Crystal & Symmetry & System & experiment & Method & Volume [Å³ per atom] \\
\hline
BiCuS2 & Pnma & - & volume = 21.85 Å³/atom (diffraction) & PET-OMat-S (machine-learned potential) & 22 \\
Mo & P63/mmc & - & Mo (Im-3m): volume = 15.58 Å³/atom (diffraction) & DFT-LDA & 15 \\
CaCeRu2O6 & R32 & at 2 GPa & - & GGA-PBEsol & 11 \\
CeC3O6H3 & R3m & -1% biaxial strain parallel to (0001) & unstrained CeC3O6H3 (R3m): volume = 10.49 Å³/atom (296 K, diffraction) & GGA-PBEsol & 10 \\